DFT results

## SnMg₄SiO₈ (space group F4̄3m, #216)
PBEsol results
shear modulus (Hill average): 81.33 GPa
Young's modulus (Hill average): 208.7 GPa
highest zone-centre vibration of the computed cell: 777.9 cm⁻¹
energy of mixing from Mg2SiO4 and Mg2SnO4 in the Fd-3m structure: 30.84 meV/atom
Poisson's ratio (Hill average): 0.283
longitudinal speed of sound in a polycrystal: 7.963 km/s

## PoGa₂Te₄ (space group I4/m, #87)
LDA results
bulk modulus: 25 GPa

## HfTeH₂ (space group R3m, #160)
HSE06 results
energy of formation: -0.62 eV/atom

## 1T-HfSe₂
M11-L results
theoretical smallest direct gap: 1.801 eV
observed: smallest direct gap = 2.02 eV (1T, reflectivity)

## ordered CdS₀.₅Se₀.₅ (space group Pmn2₁, #31)
r2SCAN results
energy of formation: -0.79 eV/atom

## AuAgCs₂Te₂ (space group P6̄m2, #187), -0.5% uniaxial strain along [0001]
r2SCAN results
remark: without LO-TO splitting
top optical phonon: 134 cm-1

## PtZrSe₂Te₂ (space group P3m1, #156)
HSE06 results
density of states within about 0.2 eV of the Fermi level: 0.106 states/eV per atom

## Ni₄Sc₂BCSi₂ (space group Amm2, #38)
PBEsol results
lowest optical phonon at the zone centre (negative if imaginary): 126.1 cm⁻¹

## KHBrI (space group P1, #1)
r2SCAN results
static permittivity: 5.7

## ordered Cd₀.₈Zn₀.₂Se (space group R3̄m, #166)
r2SCAN results
volume: 22.1 Å³/atom

## Pb₃GeSn₂S₂Se₄ (space group Amm2, #38)
mBJ results
hole mass (harmonic mean over directions): 0.223 m_e

## NbTaSnS₄O₂ (space group Cm, #8)
PBEsol results
remark: doubtful: the cell and its end members may not have kept one structure
energy of mixing from SnTaNbO6 and SnTaNbS6 in the Cm structure: -48.12 meV/atom

## Na2AcYS4 (space group P2/m), at 3 GPa
MS-PBEl results
volume: 23.9 Å³/atom

## CuAg2Al (space group I4/mmm)
optB88-vdW results
density of states within about 0.2 eV of the Fermi level: 0.292 states/eV per atom

## MgSiO₃ post-perovskite
MACE-MPA-0 (machine-learned potential) results
remark: without LO-TO splitting
top optical phonon: 788 cm-1
observed: MgSiO3 (R-3): highest zone-centre phonon = 802 cm⁻¹ (powder, 293 K, Raman spectroscopy)

## K₄H₄TeS₃ (space group P1, #1)
PBEsol results
remark: doubtful
mean electronic relative permittivity: 4.089
long-wavelength refractive index (mean over directions): 2.022

## AlBAs₂ (space group R3m, #160), -3% uniaxial strain along [1-100]
CHGNet 0.3.0 (machine-learned potential) results
remark: doubtful: it relaxed to a cell whose proportions differ from the given one's by over 8%
lowest optical phonon at the zone centre (negative if imaginary): 64.97 cm⁻¹

## BiCsS₂ (space group R3̄m, #166)
r2SCAN results
density: 5.478 g/cm³
mean distance to the nearest neighbour: 3.022 Å
lattice constant a: 4.187 Å
lattice constant c: 24.32 Å
mean distance from the Bi site to its 6 nearest neighbours: 2.867 Å

## HfZr3Ag2 (space group P4mm)
PET-OMAD-S (machine-learned potential) results
remark: without LO-TO splitting
top optical phonon: 197 cm-1

## As₄Se₂S (space group R3̄m, #166), at 1.5 GPa
r2SCAN+D3(BJ) results
lattice constant a: 3.692 Å
lattice constant c: 38.14 Å
density: 5.418 g/cm³
mean distance to the nearest neighbour: 2.576 Å
mean distance from the As site to its first shell of neighbours: 2.588 Å

## LiTl2GaF6 (space group P-3m1)
PBEsol results
mean electronic relative permittivity: 2.951
long-wavelength refractive index (mean over directions): 1.718
birefringence (extraordinary less ordinary index): -0.061

## AlTe (space group Fm-3m)
r2SCAN results
remark: without LO-TO splitting
top optical phonon: 124 cm-1

## Cr₂SrSb₂ (space group P3̄m1, #164)
HSE12s results
transverse speed of sound in a polycrystal: 2.001 km/s
elastic Debye temperature: 217.7 K

## Rh3Al2In (space group P4/mmm)
PET-OMat-S (machine-learned potential) results
volume: 14.7 Å³/atom

## Hg₃NCl₃ (space group Pm, #6)
HSE06 results
remark: without LO-TO splitting
top optical phonon: 558 cm-1

## NiPtCoMn (space group Pmmm, #47), -1.5% biaxial strain in the (001) plane
HSE06 results
lowest optical phonon at the zone centre (negative if imaginary): 149.2 cm⁻¹

## SrBa₅SSe₃Te₂ (space group Cm, #8)
PBEsol results
volume: 35.8 Å³/atom

## AlGa₅NP₅ (space group Cm, #8)
r2SCAN results
mean distance from Ga to its nearest neighbour: 2.168 Å

## Ga₂In₃B₂N₇ (space group R3m, #160)
r2SCAN results
remark: doubtful: the gap is so narrow that the bands may be inverted
mean electron mass: 0.12 m_e

## MoSn₂S₂Se₄ (space group P3̄m1, #164)
rVV10 results
energy of formation: -0.33 eV/atom

## Al₃P₂As (space group Imm2, #44), at 1 GPa
r2SCAN results
remark: without LO-TO splitting
top optical phonon: 444 cm-1

## BiSn₂SbSe₅ (space group Cm, #8)
PBEsol results
bulk modulus: 40 GPa